Simulation summary

double perovskite Ba₂ScNbO₆, -0.8% biaxial strain in the (001) plane; DFT-PBEsol (remark: without LO-TO splitting); highest zone-center phonon frequency 807 cm-1
rhodplumsite (Rh₃Pb₂S₂), +2% biaxial strain in the (0001) plane; DFT-PBEsol; volume 19.0 Å³/atom
anatase hafnium dioxide (space group I4₁/amd, no. 141), at 9 GPa; GW (G₀W₀@PBEsol); theoretical smallest direct gap 6.773 eV; vs experimental value: HfO2 (monoclinic, P21/c) at ambient pressure: smallest direct gap = 5.61 eV (powder, 300 K, diffuse reflectance)
ordered Ge₀.₅Si₀.₅O₂ (space group Cmmm, no. 65), +1% uniaxial strain along [100]; MACE-MPA-0+D3(BJ) (machine-learned potential); volume 8.8 Å³/atom
Mo2SSe2Te (space group P21/m), +1.2% biaxial strain in the (001) plane; r2SCAN+D3(BJ); mean electron effective mass 0.74 m_e
In₂GeSiO₇ (space group Cm, no. 8), +1.5% biaxial strain in the (001) plane; DFT (r2SCAN); theoretical band gap 3.01 eV
Al₃B₅N₈ (space group P3m1, no. 156); r2SCAN+D3(BJ)-ATM; formation energy -0.63 eV/atom
In₃AsSb₂ (space group Cc, no. 9), P1 order with 56% unlike pairs; DFT-PBE; density 5.380 g/cm³; mean distance to the nearest neighbour 2.750 Å; lattice constant a 7.939 Å; lattice constant b 13.77 Å; lattice constant c 7.936 Å; β of the conventional cell 109.4 °
stannous oxide (space group Pmn2₁, no. 31), +2.4% biaxial strain in the (010) plane; DFT (LDA); energy relative to the unstrained cell 5.113 meV/atom; mean in-plane stress, positive in tension 1.782 GPa
FeNiB2 (space group I-4m2); DFT-PBE; density of states within about 0.2 eV of the Fermi level 0.540 states/eV per atom; spin polarisation near the Fermi level -28.53 %; largest spin moment on one atom 1.198 μB
NiB (space group Pm-3m); DFT-PBEsol; density 7.458 g/cm³; mean distance to the nearest neighbour 2.158 Å; lattice constant a 2.492 Å; mean distance from the B site to its 8 nearest neighbours 2.158 Å; vs experimental value: NiB (CrB type, Cmcm): density = 7.13 g/cm³
NbW3S7Se (space group Pm), -1% uniaxial strain along [100]; GFN1-xTB (tight binding); density of states within about 0.4 eV of the Fermi level 0.325 states/eV per atom; energy relative to the unstrained cell 0.849 meV/atom; uniaxial stress, positive in tension -1.697 GPa
ordered Cd₀.₅Mg₀.₅Cl₂, two-dimensional (2D) nanosheet; RPBE; ionization energy 8.07 eV
rock-salt calcium sulphide (space group Fm3̄m, no. 225); B3PW91; theoretical smallest direct gap 5.199 eV; vs experimental value: smallest direct gap = 5.3 eV
ordered Sn₀.₁₂₅Si₀.₈₇₅C (space group Cm, no. 8), -1% biaxial strain in the (001) plane; DFT-PBEsol; volume 10.8 Å³/atom
TiPtPd2Si4 (space group Pm), -1% uniaxial strain along [010]; DFT-PBEsol; lattice constant a 5.559 Å; lattice constant b 3.430 Å; lattice constant c 6.239 Å; density 7.931 g/cm³; mean distance to the nearest neighbour 2.458 Å; shortest distance from Si to its first shell of neighbours 2.420 Å
nitrate of soda (space group R32, no. 155), +4.5% shear strain between [1-100] and [0001]; GW (G₀W₀@PBE); theoretical band gap 7.22 eV
PbTiO₂S (space group P4/mmm, no. 123), at 5 GPa; hybrid DFT (HSE06); theoretical band gap 0.58 eV
YTaBr₇Cl (space group P1, no. 1), -1.2% biaxial strain in the (100) plane; DFT (r2SCAN); theoretical band gap 1.79 eV
Cd₃PbS₂Se₂ (space group Pm, no. 6); DFT-PBE; hole mass (harmonic mean over directions) 0.893 m_e
W3SnS6Se2 (space group Pm); PBE+D3(BJ); shortest distance from S to its first shell of neighbours 2.389 Å; longest distance from S to its first shell of neighbours 2.569 Å
Pd2Ni2SiGe3 (space group Pm); SevenNet-l3i5 (machine-learned potential); volume 14.9 Å³/atom
Ga₂ScAlO₆ (space group P4/mmm, no. 123); DFT-PBE; volume 11.8 Å³/atom
sphalerite zinc telluride, -3% biaxial strain in the (110) plane; PBE0@PBE; theoretical smallest direct gap 2.617 eV; vs experimental value: unstrained ZnTe (F-43m): band gap = 2.39 eV (2 K)
AgTaS₃ (space group R3c, no. 161); DFT (r2SCAN); lowest optical phonon at the zone centre (negative if imaginary) 38.08 cm⁻¹
ordered Sc₀.₅In₀.₅N (space group R3̄m, no. 166); DFT-PBE; mean electronic relative permittivity 8.950; lowest optical phonon at the zone centre (negative if imaginary) 120.8 cm⁻¹
ScSbSeTe2, sheet; DFT-PBEsol; lowest optical phonon at the zone centre (negative if imaginary) 47.85 cm⁻¹
Na₂BiAsSnS₆ (space group P3, no. 143); DFT (r2SCAN); formation energy -0.66 eV/atom
Sb2ScAlO6 (space group C2/m); PW91; volume 12.8 Å³/atom
ordered Ba₀.₅Sr₀.₅O (space group R3̄m, no. 166), +0.75% shear strain between [0001] and [11-20]; HSE06@PBE; theoretical band gap 3.99 eV
ordered Hf₀.₅Zr₀.₂₅Ti₀.₂₅O₂ (space group P4̄2m, no. 111), +0.75% biaxial strain in the (001) plane; hybrid DFT (HSE06); theoretical smallest direct gap 5.192 eV
InGa₅AsSb₅ (space group Cm, no. 8); DFT (r2SCAN); lattice constant a 18.85 Å; lattice constant b 4.338 Å; lattice constant c 8.691 Å; density 5.511 g/cm³; mean distance to the nearest neighbour 2.609 Å; β of the conventional cell 103.3 °